Computed values

## ordered GeS0.25Se0.75 [Pm]
rev-vdW-DF2 results
energy of formation: -0.27 eV/atom

## In2AlN2As [Pm], ε_biax = +0.8% in the (010) plane
PBEsol results
density of states within about 0.4 eV of the Fermi level: 0.136 states/eV per atom
energy relative to the unstrained cell: 1.293 meV/atom
mean in-plane stress, positive in tension: 1.301 GPa

## FeRhPtAl [Pmmm]
PBEsol results
volume: 13.5 Å³/atom

## MgTi4O8 [R-3m]
LDA results
density of states within about 0.4 eV of the Fermi level: 0.336 states/eV per atom

## Sr2TiN2F2 [I4/mmm], at 10 GPa
PBEsol results
lattice constant a: 3.941 Å
lattice constant c: 12.15 Å
density: 5.087 g/cm³
mean distance to the nearest neighbour: 2.135 Å

## Fe3CoB4 [Pm], -2% uniaxial strain along [001]
r2SCAN results
volume: 7.9 Å³/atom

## CsRbZrF6 [P-3m1], +1.5% strain along [1-100], no Poisson relaxation
PBE results
computed band gap: 6.94 eV

## LiNbO3 [C2/m], ε_biax = -1.5% in the (010) plane
PBE results
volume: 12.3 Å³/atom
observed: unstrained LiNbO3 (R3c): volume 10.55 Å³/atom (diffraction)

## PbHgS2 [P3m1]
rev-vdW-DF2 results
density: 6.422 g/cm³
mean distance to the nearest neighbour: 2.641 Å
lattice constant a: 4.230 Å
lattice constant c: 7.877 Å
mean distance from the Hg site to its 4 nearest neighbours: 2.586 Å

## Pb2HfSnO6 [P4/mmm]
PBEsol results
computed band gap: 2.41 eV

## CdIn2GeO6 [P-6m2]
MACE-MPA-0 (machine-learned potential) results
energy of formation: -1.45 eV/atom

## Na2PNO6 [Pm]
PBEsol results
computed band gap: 3.08 eV

## ordered Hf0.5Zr0.5N [P4/mmm], P4/mmm ordered phase, 22% dissimilar pairs
PW91 results
density of states within about 0.4 eV of the Fermi level: 0.306 states/eV per atom

## θ-Al2O3 [C2/m], -3% biaxial strain in the (001) plane
PBEsol results
volume: 9.0 Å³/atom
observed: unstrained Al2O3 (C2/m): volume 9.37 Å³/atom (diffraction)

## GeTi2O6 [C222]
HSE06 results
computed smallest direct gap: 5.261 eV

## cuprostibite (Cu2Sb), ε_biax = -0.75% in the (001) plane
r2SCAN results
density of states within about 0.2 eV of the Fermi level: 0.277 states/eV per atom
energy relative to the unstrained cell: 0.795 meV/atom
mean in-plane stress, positive in tension: -1.112 GPa

## Sc2PbS4 [Pnma], ε_biax = -1.2% in the (001) plane
PET-MAD-S 1.6 (machine-learned potential) results
volume: 21.4 Å³/atom
observed: unstrained Sc2PbS4 (Pnma): volume 21.40 Å³/atom (diffraction)

## GaAl2AsSb2 [Pm], +1.5% shear, axes [010] and [100]
PBE results
mean electron mass: 0.05 m_e

## BaAg2ZrTe4 [Cmm2]
PBEsol results
mean electron mass: 0.46 m_e

## Ga2S2Se [P-3m1]
PBE+D3(BJ) results
density of states within about 0.2 eV of the Fermi level: 0.418 states/eV per atom

## Sn3Si3C2Ge4 [Pmm2]
LDA results
remark: doubtful: it includes the strain energy of another functional's geometry
energy of formation: 0.40 eV/atom

## tetragonal WO3 [P4/nmm], ε_biax = -1.5% in the (110) plane
GW (G₀W₀@PBE) results
computed band gap: 1.12 eV
observed: unstrained WO3 (P21/c): band gap 2.7 eV

## Sn5Si9 [R3m]
PBE results
energy of formation: 0.18 eV/atom

## CaI2, sheet
PBE results
hole mass (harmonic mean over directions): 0.609 m_e